Simulation summary

| crystal | symmetry | case | measured | method | remark | result |
|---|---|---|---|---|---|---|
| CaPtGe | #198 | - | - | PBEsol | - | ΔE_f -0.8 eV/atom |
| ScPt4Al3 | R-3m | - | - | MACE-MPA-0 (machine-learned potential) | - | B_0 149 GPa |
| Hf2ZrTiSe8 | - | sheet | - | TASK | - | electron affinity 5.0 eV |
| Sc2Te3 | P-1 | neutral Cu interstitial, 30-atom cell, Te-rich | - | r2SCAN+D3(BJ) | doubtful: it includes the strain energy of another functional's geometry | formation enthalpy 0.8 eV |
| YNi₃Zn₂ | #65 | Hf atom occupying an Y lattice site, 1/6 substitution | - | r2SCAN | - | lattice parameter a 4.999 Å; lattice parameter b 8.441 Å; unit-cell parameter c 4.025 Å; average distance from the impurity site to the 18 nearest atoms 3.031 Å; relative change in volume per atom -1.248 % |
| Ti₄TaGe₃ | #140 | neutral missing Ge atom (next to 2 Ta and 8 Ti), 32-atom supercell | - | PBEsol | - | density of states within about 0.4 eV of the Fermi energy 0.920 states/eV per atom |
| Ir₃Co(112̄0) | #166 | 6.7 Å thick | - | PBEsol | - | average distance from each atom to its closest neighbor 2.505 Å; geometric slab thickness excluding atomic radii 5.159 Å; shortest nearest-neighbor distance 2.427 Å |
| HfNb2N3 | P-6m2 | H substituting for N (site 1 of 3), 1 in 24 | - | HISS | - | density of states within about 0.4 eV of the Fermi energy 0.218 states/eV per atom |
| FeAl₅(001) | #51 | 6.9 Å thick | - | PBEsol | - | E_vac − E_F 4.3 eV |
| Ca5Se4Te | I4/m | - | - | OFR2 | - | orientationally averaged effective hole mass (harmonic average) 0.422 m_0 |
| GaP(001) | #136 | 7.7 Å thick | bulk GaP (zincblende, F-43m): band gap 2.25 eV (indirect) | TPSS | - | calculated E_g 1.6 eV |
| Ba6SrCa5Mg4 | C2/m | - | - | PBEsol | - | ΔE_f 0.0 eV/atom |
| Ge₄Se₃S | #8 | - | - | rev-vdW-DF2 | - | density of states within about 0.4 eV of the Fermi energy 0.095 states/eV per atom; mixing energy relative to GeS and GeSe in the P3m1 structure 3.622 meV/atom |
| B4 MgSe | - | Zr atom occupying a Mg lattice site, 1/36 substitution | - | r2SCAN+D3(BJ) | - | total magnetization of the cell 2 μ_B; largest local magnetic moment (spin contribution) 1.209 μ_B |
| PtVMoSe₆ | - | atomically thin sheet | - | optB86b-vdW | - | E_vac − E_F 5.5 eV |
| Ag₂Sn₃Se₈ | #12 | Al atom occupying a Sn lattice site (site 2 of 2), 1/6 substitution | - | rSCAN | doubtful: it includes the strain energy of another functional's geometry | substitution energy E_sub -0.8 eV |
| In₂GaAl₂As₅(100) | #5 | 13.9 Å thick | - | optB88-vdW | doubtful: it includes the strain energy of another functional's geometry | E_surf 0.9 J/m2 |
| KSb₂Se₄ | #2 | neutral Se-on-Sb antisite defect (3-fold site), relative to the pure elements, supercell of 28 atoms | - | LDA | doubtful: it includes the strain energy of another functional's geometry | formation enthalpy 1.4 eV |
| chalcopyrite CuAlS₂ | #122 | Bi atom occupying an Al lattice site, 1/10 substitution | undoped CuAlS2 (chalcopyrite, I-42d): band gap 3.49 eV | HSE06 | - | calculated maximum gap around the Fermi energy 2.520 eV; calculated energy gap between occupied and unoccupied states 2.520 eV |
| Pd₃CuGa₂ | #123 | - | - | r2SCAN+SOC | doubtful: it includes the strain energy of another functional's geometry | ΔE_f -0.5 eV/atom |
| Zr6SiSb2 | P-62m | - | - | PET-MAD-S 1.6 (machine-learned potential) | - | G_Hill 49.66 GPa; Hill-averaged Young's modulus 128.7 GPa; second-order elastic constant C11 174.0 GPa; second-order elastic constant C12 75.68 GPa; second-order elastic constant C13 78.02 GPa; second-order elastic constant C33 138.2 GPa |
| WNi₂(101̄0) | #191 | 14.0 Å thick | - | PBEsol | - | average distance from each atom to its closest neighbor 2.388 Å; geometric slab thickness excluding atomic radii 12.81 Å; shortest nearest-neighbor distance 2.300 Å |
| Ca₂PbBr₆ | #12 | - | - | rVV10 | doubtful | orientationally averaged effective hole mass (harmonic average) 1.396 m_0 |
| Pt₂Pd₆AsP | #8 | - | - | PET-MAD-S 1.6 (machine-learned potential) | - | polycrystalline shear wave velocity 1.971 km/s; Debye temperature (elastic) 264.5 K |
| Co4Ni | C2/m | (001) surface, 10.5 Å film | - | PBEsol+SOC | - | magnetic moment 1.5 μB per atom |
| Hf₂Ta₂Se₇Te | #6 | neutral missing Ta atom (site 2 of 2), relative to the pure elements, supercell of 24 atoms | - | rVV10 | - | formation enthalpy 2.4 eV |
| Zn₂SiO₄ phase II | - | Mo atom occupying a Si lattice site, 1/6 substitution | undoped Zn2SiO4 (willemite, R-3): band gap 5.4 eV | HSE06 | - | calculated maximum gap around the Fermi energy 2.955 eV; calculated energy gap between occupied and unoccupied states 1.404 eV; total magnetization of the cell 2 μ_B |
| kesterite-type Cu₂ZnGeS₄ | - | Pt atom occupying a Zn lattice site, 1/5 substitution | undoped Cu2ZnGeS4 (I-4): band gap 2.25 eV (single crystal, spectroscopic ellipsometry at room temperature) | LDA | - | calculated maximum gap around the Fermi energy 0.245 eV; calculated energy gap between occupied and unoccupied states 0.000 eV |
| CuSeO₄ | #15 | Ta atom occupying a Se lattice site, 1/6 substitution | - | DD-r2SCANH | - | total magnetization of the cell 5 μ_B; largest local magnetic moment (spin contribution) 0.805 μ_B |
| Mn2Fe2Co | Fmmm | (010) surface, 7.9 Å film | - | r2SCAN | doubtful | E_vac − E_F 4.2 eV |
| U₂Fe₂Sn(100) | #127 | 10.8 Å thick | - | PBEsol | - | E_surf 1.9 J/m2 |
| MgAl₂Se₂Te₂ | #5 | - | - | r2SCAN | - | calculated E_g 2.4 eV |